DFT results

| Formula | Symmetry | System | Functional | Calculated electronic band gap [eV] | experimental value |
|---|---|---|---|---|---|
| O4SeZr | P2_1/m | - | HSE06 | 5.18 | - |
| Cs3Al3OSe4S | P-1 | - | r2SCAN | 3.45 | - |
| NaCuSi (sodium copper silicide) | Pnma | - | r2SCAN | 0.00 | - |
| InS (indium sulfide) | P6_3/mmc | - | DD-r2SCANH with spin-orbit coupling | 2.02 | InS (β, orthorhombic, Pnnm): band gap 2.07 eV (indirect) |
| C-type O3Sc2 | - | start: r²SCAN | GW (G0W0 from r2SCAN) | 6.54 | band gap 6.0 eV (approximate) |
| BeGeN2 | I-42d | - | HSE06 | 4.46 | BeGeN2 (Pmc21): band gap 4.9 eV (powder, diffuse reflectance) |
| KLuMg6S8 (potassium lutetium magnesium sulfide) | Fm-3m | - | HSE06 | 3.28 | - |
| N2O5Ti4 | P-1 | - | r2SCAN | 1.86 | - |